Compound  Space group  Case  Functional  Remark  Mean electron mass [m_e]  experiment
beta-NaFeO2-type MgSiN2  -  +0.8% [001] uniaxial strain  TASK  -  0.38  -
Ge2 N3 P1  No. 4  -  PBEsol  -  0.60  -
Bi2S3  P31c  +0.8% biaxial strain in the (0001) plane  HSE06  -  0.26  Bi2S3 (Pnma): electron mass 0.76 m_e (polycrystal, 3.4e+19 carriers per cm³, 295 K)
tungsten bronze K2LaNb5O15  -  -3.6% equibiaxial strain in (001), other strain components zero  HSE06  -  0.72  -
Ni1 O6 Ta2  No. 113  -  r²SCAN  -  2.19  -
S2 Sc2 Se3 Zn2  No. 164  -  SCAN+rVV10  -  0.53  -
Cs3 Ga1 O6 Tl2  No. 12  +0.75% (010) biaxial strain  PBEsol  -  0.28  -
AgAlS2  P3m1  +1.5% shear strain between [1-100] and [0001]  HSE06  -  0.22  -
HfTi2Pd4Sb4  Ama2  -  r²SCAN  -  1.12  -
Co4 P4 S1 Se3  No. 146  -  HSE06  doubtful: two programs disagree under PBEsol  1.77  -
Ag2 Ba1 C2 O6  No. 147  -  r²SCAN+rVV10  -  0.65  -
PbCdS2  P3m1  -  r²SCAN  -  0.42  -